Computed values

Q: What does r2SCAN meta-GGA give for Mg2BaGe2 (No. 139)?
A: The E_f is -0.56 eV/atom.

Q: What does r²SCAN+rVV10 give for CrBr3 (No. 148)?
A: The largest local moment is 2.85 μB, the magnetic polarization J is 0.33 T and the energy advantage of parallel spin alignment over the best alternative arrangement is 1 meV per magnetic atom.
When CrBr3 (R-3) is measured, the ordered moment is 2.74 μB (rhombohedral layered, for Cr, 6 K, neutron powder diffraction) and the saturation magnetisation is 0.339 T (0 K).

Q: What does r2SCAN meta-GGA give for the (011) face of Mg2Sc2Y (No. 63)?
A: The surface energy γ is 1.10 J/m².

Q: What does r2SCAN meta-GGA give for inverse perovskite PbYb3O?
A: The elongation ratio of the Wulff shape is 1, the flatness of the Wulff polyhedron is 1, the weighted surface energy γ̄ (Wulff shape) is 1.048 J/m², the energy of formation for a particle 5 nanometres in size is -1.535 eV/atom and the particle sphericity from the Wulff construction is 0.98.

Task: estimate the r2SCAN meta-GGA result for NbAsTe (No. 71).
Answer: E_f -0.51 eV/atom

Q: What does r2SCAN meta-GGA give for Ir2TaMg (No. 225)?
A: The largest local moment is 0.45 μB, the magnetic polarization J is 0.18 T, the absolute value of the spin polarization at E_F is 57 % and the energy advantage of parallel spin alignment over the best alternative arrangement is 16 meV per magnetic atom.

Q: What does r²SCAN+rVV10 give for Pt8Ti (No. 139)?
A: The bulk modulus K is 279 GPa.

Q: What does r2SCAN meta-GGA give for NiRhGa (C2/m)?
A: The calculated E_g is 0.00 eV.